Calculations on AgPdIn2Bi2 (F222) with rev-vdW-DF2 yield a mean atomic volume of 23.7 Å3/atom.

Calculations on Cu3Ni2 (P-3m1) with hybrid DFT (HSE06) yield a mean atomic volume of 12.8 Å3/atom.

Calculations on ordered GaP0.25As0.25Sb0.5 (Amm2) with PET-OMAD-S (machine-learned potential) yield a heat of formation of -0.20 eV atom⁻¹.

Calculations on CsIF6 (R-3) (biaxially strained by -1% in the (10-10) plane) with PET-MAD-S 1.6 (machine-learned potential) yield an energy relative to the unstrained structure of 0.388 meV atom⁻¹ and a ⟨σ_∥⟩ (tension positive) of -0.352 GPa.

With BEEF-vdW, we obtain for Ti2Pt (I4/mmm) a lowest q = 0 optical phonon frequency ν_opt (minus sign if imaginary) of 141.3 1/cm.

With MACE-MPA-0 (machine-learned potential), we obtain for ordered Cd0.5Zn0.5SnAs2 (I-4) a mean atomic volume of 27.8 Å3/atom.

Calculations on GaClBr2 (P1) with SOGGA11 (remark: doubtful: it includes the strain energy of another functional's geometry) yield a heat of formation of -0.65 eV atom⁻¹.

Experimentally, Rh3V (Pm-3m) has a volume of 13.66 Å³/atom (diffraction). Calculations on Rh3V (Pm-3m) with MACE-MPA-0 (machine-learned potential) yield a mean atomic volume of 13.9 Å3/atom.

With hybrid DFT (HSE06), we obtain for ordered Hf0.5Zr0.5NbSi (I4mm) a lowest q = 0 optical phonon frequency ν_opt (minus sign if imaginary) of 120.6 1/cm.

With MS-PBEl, we obtain for Mo5Nb (Cmmm) a density of states N(E) averaged over approximately E_F ± 0.2 eV of 0.515 states/eV per atom.

With DFT (r2SCAN), we obtain for PbSnMg2PAs3 (P1) an electron effective mass m* of 0.08 m_0.

With r2SCAN+D3(BJ), we obtain for ordered Zr0.5Ti0.5S3 (Pm) (shear strain of +5.4% between the [010] and [001] directions) a mean nearest-neighbor separation of 2.285 Å, a shortest Zr nearest-neighbour distance of 2.562 Å and a longest Zr bond length in the first coordination shell of 2.706 Å.

Calculations on Pb4MgS5 (Immm) with DFT (r2SCAN) yield a heat of formation of -0.84 eV atom⁻¹.

With AK13, we obtain for AuSr2As (R3m) an electron effective mass m* of 0.60 m_0.

With DFT (r2SCAN), we obtain for W3Al (P4/mmm) a mean atomic volume of 15.5 Å3/atom.

Calculations on HfZr2RuN4 (I4/mmm) with DFT (PBEsol) yield a density of states N(E) averaged over approximately E_F ± 0.2 eV of 0.362 states/eV per atom.